Calculated properties

crystal & symmetry & system & theory & remark & result & experiment \\
\hline
Co$_3$MoGe$_4$ & R3 & - & MACE-MPA-0 (machine-learned potential) & - & mean atomic volume 13.3 Å³/atom & - \\
SiZrO$_4$ & P2$_1$/c & at 3 GPa & PBE0@PBE & - & theoretical smallest valence-to-conduction band gap at the same k-point 5.554 eV & - \\
InNi$_2$Ti$_2$ & P4$_2$/mnm & - & PBE & - & net spin moment 0.00 μB/atom & - \\
Sn$_3$Ag$_2$Au$_3$Pt$_4$ & P$\bar{3}$m1 & - & LDA & doubtful: it includes the strain energy of another functional's geometry & ΔH$_f$ -0.15 eV/atom & - \\
GaP & - & - & r2SCAN & - & bulk modulus B 89 GPa & bulk modulus = 91.43 GPa \\
AgCuAl2 & P-6m2 & +3% biaxial strain in the (10-10) plane & EAM (force field) & - & mean atomic volume 16.1 Å³/atom & - \\
SnAlSr & P$\bar{6}$m2 & - & PET-OMat-S (machine-learned potential) & - & lowest ω$_{opt}$(Γ) (< 0 if imaginary) -49.45 cm⁻¹ & - \\
TaWS$_3$Se & P3m1 & - & PBE+D3(BJ) & - & average DOS within approximately ±0.2 eV of the Fermi level 0.407 states/eV per atom; Hill-averaged shear modulus G$_H$ 38.25 GPa; modulus of elasticity (Hill average) 94.80 GPa; c$_{11}$ 212.1 GPa; c$_{12}$ 54.06 GPa; c$_{13}$ 9.02 GPa & - \\
Cd$_2$Cu$_2$N & P4/mmm & - & AM05 & doubtful: it relaxed to a cell whose proportions differ from the given one's by over 8% & average DOS within approximately ±0.2 eV of the Fermi level 0.349 states/eV per atom & - \\
B20 NiSi & P213 & - & LDA (VWN) & - & average DOS within approximately ±0.2 eV of the Fermi level 0.346 states/eV per atom & - \\
NbTiN$_2$ & P$\bar{6}$m2 & - & PET-OMAD-S (machine-learned potential) & without LO-TO splitting & highest optical phonon frequency at Γ 685 cm⁻¹ & - \\
GeBi2S2Te2 & R3m & - & LDA & - & mean atomic volume 26.3 Å³/atom & - \\
NbWS$_2$Se$_2$ & P3m1 & +2.4% biaxial strain in the (0001) plane & PBE+D3(BJ) & - & lattice constant a 3.367 Å; lattice constant c 12.26 Å; crystal density 6.885 g/cm3; mean nearest-neighbour distance 2.496 Å; minimum distance from W to its nearest neighbors 2.444 Å; maximum first-shell bond length around tungsten 2.563 Å & - \\
Co$_6$V$_6$Nd & P6/mmm & - & PBE & - & ΔH$_f$ -0.09 eV/atom & - \\
Ni$_6$PtFe & P4/mmm & +2% uniaxial strain along [110] & PBE & - & average transverse strain -0.582 % & - \\
ZrSi4C5 & R3m & - & PBE & - & ΔH$_f$ -0.12 eV/atom & - \\
Na2HgO2 & I4/mmm & +2.4% shear strain between [100] and [001] & GW (G₀W₀@PBEsol) & - & theoretical E$_g$ 3.46 eV & - \\
CrNbCSi & R3m & -2.4% biaxial strain in the (0001) plane, other dimensions held & vdW-DF-cx & - & net spin moment 0.00 μB/atom & - \\
BiAlSc$_2$O$_6$ & R3 & -1% biaxial strain in the (0001) plane & PET-MAD-S 1.6 (machine-learned potential) & - & strain energy 2.895 meV atom⁻¹; avg. in-plane stress (+ = tension) -3.983 GPa & - \\
ThCr2Si2-type Cu$_2$BaS$_2$ & - & +2% uniaxial strain along [100] & r2SCAN & without LO-TO splitting & highest optical phonon frequency at Γ 293 cm⁻¹ & - \\
SnTiS$_2$Se$_2$ & C2/m & +1% uniaxial strain along [010] & PBE+D3(BJ) & - & maximum first-shell bond length around sulfur 2.621 Å; average transverse strain -0.366 % & - \\
PtMg & P2$_1$3 & - & PBE & doubtful: it includes the strain energy of another functional's geometry & ΔH$_f$ -0.70 eV/atom & formation enthalpy = -157 kJ/mol (give or take 0.022, at 298 K, by solution calorimetry) \\
InGaB$_2$N$_4$ & P3m1 & - & rev-vdW-DF2 & - & ΔH$_f$ 0.02 eV/atom & - \\
TiZrPb$_2$O$_6$ & Amm2 & - & MACE-MPA-0 (machine-learned potential) & doubtful: it relaxed to a cell whose proportions differ from the given one's by over 8% & Hill-averaged shear modulus G$_H$ 25.23 GPa; modulus of elasticity (Hill average) 67.02 GPa; Voigt-Reuss-Hill Poisson ratio ν$_{VRH}$ 0.328; longitudinal acoustic velocity (polycrystalline average) 3.689 km s⁻¹; polycrystalline shear wave velocity 1.866 km s⁻¹; elastic Debye temperature θ$_D$ 253.2 K & PbZr0.5Ti0.5O3 (alloy): shear modulus = 30 GPa (ceramic, sample possibly porous) \\